r2SCAN, intrinsic part, bands filled at 300 K predicts that TlBi2Te (P4/mmm) has a r²SCAN intrinsic SHC for a spin current polarized along its flow direction of 159 ħ/e S/cm and a spin-Hall conductivity (SHC) at the r²SCAN level of 127 ħ/e S/cm.
r2SCAN+rVV10 predicts that LiZrSe2 (P-3m1) has a mass density of 5.34 g/cm^3, an energy relative to competing phases of 17 meV/atom, a crystal binding energy relative to isolated atoms of 4.81 eV atom⁻¹ and a DOS(EF) of 0.39 per eV per atom.
r2SCAN meta-GGA gives the (100) surface of Ni3Sb (Pmmn) (no spin) a surface formation energy of 1.3 J m⁻².
Boltzmann equation in r2SCAN+rVV10 predicts that LiGe3SbTe5 (R3m) has a fraction of the phonon thermal conductivity carried by interband tunneling at 300 K (r2SCAN BTE) of 24.12 %, a max/min LTC anisotropy at 300 K (DFT-r2SCAN + BTE) of 2.62, a r2SCAN BTE phonon thermal conductivity κph in the direction of poorest heat conduction at 300 K of 0.48 W m-1 K-1, an average phonon broadening relative to mode frequency at 300 K from the BTE with the r2SCAN functional of 6.00 % and a lattice thermal conductivity (κxx + κyy + κzz)/3 at 300 K (r2SCAN, BTE) of 1.00 W m-1 K-1.
Boltzmann transport at a constant relaxation time (r2SCAN's bands fitted to HSE06's, with spin-orbit coupling) predicts that ordered Cd0.8Zn0.2Se (R3m) has an n-type power factor anisotropy at 600 K (best-axis peak over worst-axis value at the same doping) of 1.0, a p-type power factor anisotropy at 600 K (best-axis peak over worst-axis value at the same doping) of 2.0 and a p-type Fermi surface complexity factor Nv*K* (10²¹ cm⁻³, 600 K) of 1.3.
r2SCAN meta-GGA predicts that BiCoTeO6 (P-31c) has an electronic part of the relative permittivity (εel) of 5.79, a frequency of the softest optical mode at the Brillouin-zone center of 77 cm^-1 and a highest zone-centre vibrational frequency including the LO shift of 711 cm^-1.
r2SCAN meta-GGA predicts that the (110) surface of MnFeCo2 (Fm-3m) has a work function φ of 4.7 eV.
r2SCAN with the coupling to phonons gives ScTiN2 (C2/m) (spin-orbit: if heavy) a Sommerfeld coefficient γ (r2SCAN, SOC-corrected where applicable) of 3.63 mJ/(mol K²).
G0W0@r2SCAN gives Sb3AsTe6 (P21/m) a calculated Eg (G0W0, target gap for shifting the spectrum) of 0.33 eV and a calculated Eg^G₀W₀ of 0.33 eV.
HSE06 hybrid DFT predicts that chalcopyrite ZnSiAs2 has a phonon thermal conductivity along a at 300 K from the BTE with HSE06 force constants of 21.18 W m-1 K-1, a HSE06 phonon thermal conductivity in the b direction at 300 K from Boltzmann transport theory of 21.18 W m-1 K-1, a HSE06 κph(300 K) along the crystallographic c axis from the Peierls–Boltzmann equation of 20.76 W m-1 K-1, a phonon mean free path at 50% cumulative lattice thermal conductivity at 300 K (BTE, HSE06) of 268.2 nm, a Tr(κL)/3 of the isotope-pure crystal at 300 K from the phonon Boltzmann equation with HSE06 of 21.84 W m-1 K-1 and a Γ_4ph/Γ_total of heat-carrying phonons (HSE06, 300 K) of 9.3 %. Measurements on it find a thermal conductivity of 14 W/(m K) (300 K) and a thermal conductivity of 0.14 W/(cm K) (300 K).
r2SCAN+rVV10 gives ordered ZnGe0.5Si0.5P2 (I-4) a lattice thermal conductivity along the most conductive direction at 300 K (BTE, r2SCAN) of 33.35 W m-1 K-1.
HSE06 hybrid DFT predicts that LiAl(CN2)2 (Pbcn) has a calculated minimum direct band gap of 4.84 eV.
r2SCAN, for the best-conducting or the mean polarisation predicts that Y4BSe3 (Cmmm) (remark: above a zero of ε1 at 1.02 eV that is too damped to count) has a lowest plasmon energy for the electric field along the most conductive direction or averaged over directions of 16.51 eV.
r2SCAN meta-GGA gives the (011) surface of Rb3NaTe2 (Ibam) a surface formation energy of 0.2 J m⁻².
Boltzmann equation in r2SCAN gives NdAlTeO6 (P-31c) a fraction of the phonon thermal conductivity carried by interband tunneling at 300 K (r2SCAN BTE) of 4.31 %, a max/min LTC anisotropy at 300 K (DFT-r2SCAN + BTE) of 1.17, a r2SCAN BTE phonon thermal conductivity κph in the direction of poorest heat conduction at 300 K of 7.06 W m-1 K-1, an average frequency-normalised phonon broadening at 300 K at the r2SCAN level of 1.1 % and a directionally averaged lattice contribution to the thermal conductivity at 300 K (DFT, r2SCAN) of 7.87 W m-1 K-1.
r2SCAN meta-GGA gives the (112) surface of NbMo3 (Immm) a surface formation energy of 2.9 J m⁻².
HSE06 hybrid DFT gives KIrS2 (R-3m) a calculated bandgap energy of 2.3 eV.
r2SCAN, Reuss's bound at 300 K predicts that perovskite CaHfO3 has a r2SCAN Reuss-averaged bulk modulus at 300 K of 163.6 GPa.
r2SCAN meta-GGA gives Sb2O(SO4)(TeO3) (P-1) a magnetic moment per atom of 0.0 μB per atom.
r2SCAN meta-GGA gives Sr4Zn (I4/mmm) a mean atomic volume of 45 Å³/atom.
HSE06 hybrid DFT gives CdIn4Sb4S (R3m) a calculated minimum direct band gap of 0.24 eV.
HSE06 hybrid DFT gives BaAlBO4 (Cm) a calculated bandgap energy of 6.1 eV.
isotropic Eliashberg theory in r2SCAN gives CuS2 (Pa-3) a superconducting transition temperature from isotropic Eliashberg theory of 1.5 K. Experimentally, CuS2 (Pa-3) has a superconducting temperature of 1.56 K (pyrite type, superconducting below this temperature).
r2SCAN+U gives SrPrCoO4 (I4mm) (remark: 4f moments left out) a magnetic moment per atom of 0.0 μB per atom.
r2SCAN+rVV10 gives the (100) surface of RbTl2Sn2 (I4/mmm) a surface formation energy of 0.5 J m⁻².
HSE06 hybrid DFT predicts that Y3MnO7 (C2221) has a calculated bandgap energy of 1.9 eV.
r2SCAN meta-GGA predicts that the (221) surface of TiV6Ge (Pm-3) has a work function φ of 3.8 eV.
r2SCAN with independent particles and HSE06's gap, at long wavelengths predicts that GaTiTaO6 (P42nm) has an IPA birefringence Δn(0) in the static limit of 0.129 and an index of refraction n(λ → ∞) at the independent-particle level of 2.21.
Boltzmann equation in r2SCAN gives Li8GeO6 (P63cm) an off-diagonal share of κ_lat at 300 K with the r2SCAN meta-GGA of 10.7 %, a max/min LTC anisotropy at 300 K (DFT-r2SCAN + BTE) of 1.06, a r2SCAN BTE phonon thermal conductivity κph in the direction of poorest heat conduction at 300 K of 7.24 W m-1 K-1, an average frequency-normalised phonon broadening at 300 K at the r2SCAN level of 2.4 % and a lattice thermal conductivity (κxx + κyy + κzz)/3 at 300 K (r2SCAN, BTE) of 7.51 W m-1 K-1.
r2SCAN meta-GGA gives Sc3Ni2Zn9 (Immm) a magnetic moment per atom of 0.0 μB per atom.
r2SCAN+rVV10 predicts that P2S3 (P21/c) has a lattice thermal conductivity κa at 300 K from r2SCAN BTE calculations of 4.19 W m-1 K-1, a b-axis lattice thermal conductivity at 300 K from the Boltzmann transport equation with r2SCAN of 1.02 W m-1 K-1, a κL along c at 300 K (r2SCAN-BTE) of 9.67 W m-1 K-1, a phonon mean-free-path at a normalised accumulated thermal conductivity of 0.5 at 300 K (Peierls–Boltzmann equation, r²SCAN) of 16.7 nm, a κL (avg., isotopically pure, 300 K, r2SCAN-BTE) of 5.15 W m-1 K-1 and a r2SCAN BTE 4ph share of heat-carrying phonon scattering at T = 300 K of 8.2 %.
r2SCAN+U predicts that trirutile NiSb2O6 (temperature: 300) (remark: without scattering by spins) has a lattice thermal conductivity along the most conductive direction at 300 K (BTE, r2SCAN+U) of 35.17 W m-1 K-1, a directionally averaged isotopically pure lattice thermal conductivity κ_lat at 300 K from the Boltzmann transport equation with r²SCAN+U of 31.64 W m-1 K-1, a lattice thermal conductivity along the a axis at 300 K from the Boltzmann transport equation with r2SCAN+U of 28.90 W m-1 K-1, a lattice thermal conductivity along the b axis at 300 K (BTE, r2SCAN+U) of 28.90 W m-1 K-1 and a lattice thermal conductivity along the c axis at 300 K (BTE, r2SCAN+U) of 35.17 W m-1 K-1.